Calculated properties

CsLiSO4 (P63); r2SCAN (remark: doubtful: it includes the strain energy of another functional's geometry); energy of formation -2.10 eV per atom
Be3PbS2Se2 (R3m); PBEsol; energy of formation -0.68 eV per atom
ordered Sn0.5Si1.5GeC (Pmm2); PBEsol; energy of formation 0.37 eV per atom
Mg5ZnO6 (P2/m); MACE-MPA-0 (machine-learned potential); energy of formation -2.60 eV per atom
In3As2Sb (Pm); PBE; energy of formation -0.18 eV per atom
ordered WS0.5Se1.5 (P-6m2); PBE+D3(BJ); energy of formation -0.64 eV per atom
ordered MoSSe0.5Te0.5 (P3m1); LAK (remark: doubtful: it includes the strain energy of another functional's geometry); energy of formation -0.60 eV per atom
ordered InP0.5Sb0.5 (R-3m); BLYP; energy of formation 0.05 eV per atom
ordered In0.5Ga0.5P0.25Sb0.75 (R3m); revPBE; energy of formation -0.18 eV per atom
LaPtMnGe2 (P4/nmm); PBE; energy of formation -0.60 eV per atom
Cd4CCl4 (I4/mmm); WC (remark: doubtful: it includes the strain energy of another functional's geometry); energy of formation -0.30 eV per atom
Ni4GeSi3 (Pm); PW91; energy of formation -0.40 eV per atom
Sr2NbPbO6 (P4/mmm); r2SCAN; energy of formation -2.49 eV per atom
InBNAs (P3m1); MACE-MPA-0 (machine-learned potential); energy of formation -0.04 eV per atom
Pb2CGe (R3m); PBEsol; energy of formation 1.03 eV per atom
CrNiCl3Br3 (R3); rev-vdW-DF2; energy of formation -0.87 eV per atom
Al2PAs (F-43m); r2SCAN; energy of formation -0.68 eV per atom
BAlN2 (Cm); MACE-MPA-0 (machine-learned potential); energy of formation -1.01 eV per atom
Pb3SnTi2O9 (Pmm2); r2SCAN; energy of formation -2.22 eV per atom
ordered Hf0.5Zr0.25Ti0.25O2 (P-42m); PBEsol; energy of formation -3.50 eV per atom
In2SSeTe (R3m); optB88-vdW; energy of formation -0.47 eV per atom
zinc-blende CdS (F-43m); r2SCAN; energy of formation -0.82 eV per atom [observed: formation enthalpy -147.6 kJ/mol, or -0.7651 eV/atom (powder, 298 K, oxide melt drop solution calorimetry)]
Dy4MnS7 (Cm); PBE; energy of formation -2.09 eV per atom
ordered TlGaS0.75Se1.25 (P3m1); SevenNet-l3i5 (machine-learned potential) (remark: doubtful: it includes the strain energy of another functional's geometry); energy of formation -0.29 eV per atom
CoPdSi2 (P21); PBEsol; energy of formation -0.52 eV per atom
ordered Ga0.8Al0.2P (R3m); PBE; energy of formation -0.46 eV per atom
Li3AuO (Pm-3m); PW91; energy of formation -1.26 eV per atom
ScNbIr6B (F-43m); PBE; energy of formation -0.68 eV per atom
IrCo4Si10 (I4/mmm); PBE; energy of formation -0.47 eV per atom
η2-AlCu (C2/m); LDA; energy of formation -0.26 eV per atom [observed: formation enthalpy -9.8 kcal/mol (298 K)]
VB (Fm-3m); LDA; energy of formation -0.47 eV per atom [observed: VB (Cmcm): formation enthalpy -33.1 kcal/mol (298 K)]
cubic ZrO2 (Fm-3m); TPSS (remark: doubtful: it includes the strain energy of another functional's geometry); energy of formation -3.47 eV per atom [observed: ZrO2 (monoclinic, P21/c): formation enthalpy -1100.6 kJ/mol (298 K)]